According to r2SCAN+rVV10, K2HBr5 (Fmmm) has a calculated least direct gap of 2.44 eV. According to HSE06, K4BaP2Se (I4/mcm) has a calculated least direct gap of 1.46 eV. According to HSE06, LuOCl (R-3m) has a calculated least direct gap of 6.29 eV. According to HSE06, Na3GaP2 (Ibam) has a calculated least direct gap of 1.98 eV. According to HSE06, Pb2(BO3)Br (P321) has a calculated least direct gap of 4.38 eV. As measured, Pb2(BO3)Br (P321) has a band gap of 3.33 eV (UV absorption edge). According to HSE06, TlGaTe2 (I4/mcm) has a calculated least direct gap of 0.90 eV and a calculated band gap with spin-orbit coupling of 0.70 eV. Experimentally, it has a band gap of 1.2 eV (indirect). At the HSE06 level, K3Au3P2 (R-3m) shows a calculated least direct gap of 1.71 eV. At the HSE06+D3 level, ScAlSb2O6 (R3) shows a calculated least direct gap of 4.83 eV, a density of 4.77 g/cm³ and an energy above competing phases of 70 meV/atom. At the HSE06 level, AlSn2TaO8 (P2) shows a calculated least direct gap of 4.94 eV. According to HSE06, HgIn2Se2 (P-3m1) has a calculated least direct gap of 1.06 eV. At the HSE06 level, AgBiTe2 (Fdd2) shows a calculated least direct gap of 0.65 eV. Experiment gives AgBiTe2 (rocksalt (B1), Fm-3m) a band gap of 0.3 eV. At the r²SCAN level, Mg2NCl (I-42d) shows a calculated least direct gap of 2.79 eV. According to HSE06, CsBiMo2O8 (P-3m1) has a calculated least direct gap of 4.76 eV. At the HSE06 level, PbMgGe2O6 (C2/c) shows a calculated least direct gap of 4.61 eV. According to HSE06, Sc2(CN2)3 (C2/m) has a calculated least direct gap of 4.35 eV. According to HSE06, InAlW2O8 (P-3m1) has a calculated least direct gap of 4.96 eV. At the r²SCAN level, Rb2Na2BeP2 (R-3m) shows a calculated least direct gap of 1.23 eV. At the r2SCAN+U level, Sm2CoAlO6 (R-3) (remark: 4f levels left out) shows a calculated least direct gap of 2.90 eV. At the HSE06 level, BaLaInTe3 (Imm2) shows a calculated least direct gap of 1.51 eV and a density of 5.43 g/cm³. According to HSE06, Ba2ZnMoO6 (P-3m1) has a calculated least direct gap of 3.73 eV, a density of 5.92 g/cm³ and an energy above competing phases of 172 meV/atom. At the r²SCAN level, Li5BiO5 (C2/m) shows a calculated least direct gap of 2.52 eV. According to HSE06, CaLa2GeI4 (P-3m1) has a calculated least direct gap of 0.79 eV. According to HSE06, SrHgO2 (R-3m) has a calculated least direct gap of 4.23 eV. At the HSE06 level, Bi2CrS4Cl (C2/m) shows a calculated least direct gap of 2.03 eV.